First-principles data

Task: estimate the vdW-DF3-opt1 result for intermetallic MoWAl₄ (Cmmm).
Answer: cell volume per atom 15.2 Å^3/atom

Q: What does PET-OMAD-S (machine-learned potential) give for Ta3Te (Pm-3n)?
A: The cell volume per atom is 18.0 Å^3/atom.

Q: What does PET-OMat-S (machine-learned potential) give for intermetallic Cu₂In (P4/nmm)?
A: The cell volume per atom is 16.0 Å^3/atom.

Experimentally, AuCaSb (P63/mmc) has a volume of 23.85 Å³/atom (diffraction).
Q: What does PET-MAD-S 1.6 (machine-learned potential) give for the gold calcium antimonide AuCaSb (F4̄3m)?
A: The cell volume per atom is 25.8 Å^3/atom.